| Crystal | Symmetry | System | Theory | Remark | Result | experimental value |
|---|---|---|---|---|---|---|
| monoclinic Mg₂SnGe₂O₈ | C2/m | - | AK13 | - | mean electronic dielectric constant ε_∞ 3.100; directionally averaged long-wavelength refractive index 1.761 | - |
| rhombohedral YScPd₄Sn₂ (112̄0) | R3̄m | 11.6 Å film | PBEsol | - | density of electronic states g(E) within roughly 0.2 eV on either side of the Fermi level 0.498 states/eV per atom | - |
| monoclinic B₂S₂O₉ | C2 | - | HSE06+D3 | - | avg. interlayer spacing 8.638 angstrom | - |
| HgZnTe2 | Pmn21 | (100) surface, 8.9 Å film | HISS+SOC | - | calculated band gap 1.94 eV | - |
| monoclinic Sn₅Te₆ | C2/m | - | r²SCAN | - | atomic volume 33.0 Å^3/atom | - |
| Ca2MgCu4 | I4/mcm | Sc substituting for Mg, 1 in 4 | LDA | doubtful: it includes the strain energy of another functional's geometry | ΔE_sub -0.10 eV | - |
| SrPt2SnAs | P21/m | - | r²SCAN | - | density of electronic states g(E) within roughly 0.2 eV on either side of the Fermi level 0.435 states/eV per atom | - |
| trigonal Mo₃VSe₃Te₅ | P3m1 | - | rVV10 | - | cell length a 3.516 angstrom; c-axis length 27.46 angstrom | - |
| monoclinic CaY₂ZrP₄ | P2/m | substitutional Sc on the Zr site (Sc(Zr)), 1 in 4 | vdW-DF2 | - | density of electronic states g(E) within roughly 0.4 eV on either side of the Fermi level 0.214 states/eV per atom | - |
| triclinic Al₂Ga₄AsP₅ | P1 | - | r²SCAN | - | crystallographic density D_x 3.759 g/cm³; average nearest-neighbor distance ⟨d_NN⟩ 2.368 angstrom; cell length a 6.705 angstrom; b lattice parameter 6.706 angstrom; c-axis length 7.464 angstrom; mean interatomic distance between gallium and its 4 nearest neighbouring atoms 2.379 angstrom | - |
| eta-AuSn₄ | Ccce | - | r²SCAN | - | cell length a 6.588 angstrom; b lattice parameter 11.91 angstrom; c-axis length 6.487 angstrom; crystallographic density D_x 8.764 g/cm³; average nearest-neighbor distance ⟨d_NN⟩ 2.893 angstrom; shortest interatomic distance 2.893 angstrom | a = 6.547, b = 11.757, c = 6.496 Å (X-ray diffraction, on the paper's own axes); AuSn4 (η, PtSn4 type, Aea2): density 9.2 g/cm³ |
| Ag3Zn4Al4 | P-1 | neutral Ag vacancy (next to 2 Ag, 5 Al and 5 Zn), 33-atom cell, from the pure elements | r²SCAN | - | formation energy 0.55 eV | - |
| rhombohedral LaFe₂Si (112̄0) | R3m | 5.9 Å film | r²SCAN | - | density of electronic states g(E) within roughly 0.2 eV on either side of the Fermi level 0.727 states/eV per atom; DOS spin polarization near E_F -14.44 %; largest on-site spin moment 2.558 Bohr magnetons | - |
| Y3NbRu4 | P4/mmm | (110) surface, 4.6 Å film | HSE06 | - | density of electronic states g(E) within roughly 0.2 eV on either side of the Fermi level 0.333 states/eV per atom | - |
| tetragonal VFe₂Pt₉ | P4/mmm | neutral vacancy on the vanadium sublattice (v(V)), 48-atom cell, from the pure elements | PBEsol | - | formation energy 2.07 eV | - |
| tetragonal LaZnRhGe₂ | I4̄m2 | - | PBEsol | - | C33 170.2 GPa; C44 50.23 GPa; polycrystalline Poisson's ratio ν (Hill average) 0.317; longitudinal sound speed in the polycrystalline material 4.644 km/s; transverse elastic wave velocity in the polycrystal 2.405 km/s; Θ_D (elastic) 303.3 K | - |